Calculated properties

According to r2SCAN, Al5P2As3 (Imm2) has a calculated band gap E_g of 1.75 eV.

At the WC level, the NiSiV (1 1 0) surface (F-43m, no. 216) (3.9 Å film) shows a calculated band gap E_g of 0.00 eV.

According to HSE06@PBE, a (110)-oriented film of ordered Mg₀.₅Zn₀.₅O (about 8 Å thick ({100} on the underlying cubic axes), with Sn for the outermost Zn) has a calculated band gap E_g of 2.98 eV.

In experiments on BeS (F-43m), the band gap is 5.5 eV. At the GW (G₀W₀@PBE) level, zinc-blende BeS (F-43m) shows a calculated band gap E_g of 4.31 eV.

According to vdW-DF-cx, InNa₅S₂Se₂ (P2₁, no. 4) has a calculated band gap E_g of 1.72 eV.

When bulk AuGa (Pnma) is measured, the band gap is 0 eV (a metal, no gap). According to LDA, the AuGa (1 0 0) surface (Pnma, no. 62) (12.4 Å film) has a calculated band gap E_g of 0.00 eV.

At the HSE06@PBE level, the AgLiTe (1 1 0) surface (F-43m, no. 216) (6.9 Å film) shows a calculated band gap E_g of 1.40 eV.

According to LDA, a (001)-oriented film of AlO₄Ta (about 10 Å thick) has a calculated band gap E_g of 2.90 eV.

At the HSE06 level, a sheet of WMo2S6 shows a calculated band gap E_g of 2.23 eV.

At the HSE06@PBE level, a 2D form of ordered InSe₀.₅S₀.₅ (P6₃mc, no. 186) (2 layers) shows a calculated band gap E_g of 1.83 eV.

According to RPBE+D3, As₃Ga₂In₂Sb (Cm, no. 8) has a calculated band gap E_g of 0.00 eV.

As measured, GeS2 (phase not stated) has a band gap of 3.4 eV. At the PBE level, GeS₂ (P3₂21, no. 154) shows a calculated band gap E_g of 1.79 eV.

At the PBE level, a (010)-oriented film of RhSi (about 9 Å thick, with Ni for the outermost Rh) shows a calculated band gap E_g of 0.00 eV.

At the PBE0 level, Al₂Ga₄N₃P₃ (C222, no. 21) shows a calculated band gap E_g of 2.57 eV.

At the HSE06@PBE level, Nb₂O₁₆SbTaY₄ (C2, no. 5) shows a calculated band gap E_g of 5.18 eV.

At the r2SCAN level, Ge₂O₈SiSn (Pmmm, no. 47) shows a calculated band gap E_g of 2.28 eV.

When bulk SSn (Pnma) is measured, the band gap is 1.01 eV (powder, diffuse reflectance spectroscopy). According to HSE06, the α-SSn (0 1 0) surface (Pnma, no. 62) (4.0 Å film) has a calculated band gap E_g of 1.86 eV.

According to LDA, ordered Sn₂.₅Ge₀.₅N₄ (Pm, no. 6) has a calculated band gap E_g of 0.27 eV.

According to HSE06@PBE, a 2D form of AgBiCl₂O (Cmcm, no. 63) (2 layers) (remark: doubtful: the cells may differ in a second way, such as a distortion that only some of them made, so their differences needn't come from the stated change) has a calculated band gap E_g of 2.61 eV.

At the r2SCAN level, N₂OSiTi (Cc, no. 9) shows a calculated band gap E_g of 2.87 eV.

At the PBEsol level, the ordered Sn₀.₂₅Ge₀.₇₅Te (0 1 0) surface (Cm, no. 8) (4.2 Å film) shows a calculated band gap E_g of 0.37 eV.

At the PBEsol level, the (11-20) surface of ZrTi2NbN4 (R3m) (6.1 Å film) shows a calculated band gap E_g of 0.00 eV.

According to rev-vdW-DF2, a 2D form of GeSb₂Te₄ (R3m, no. 160) (1 layer) has a calculated band gap E_g of 0.36 eV.

According to PBE, the AlGaNP (11-20) surface (R3m, no. 160) (5.2 Å film) has a calculated band gap E_g of 0.00 eV.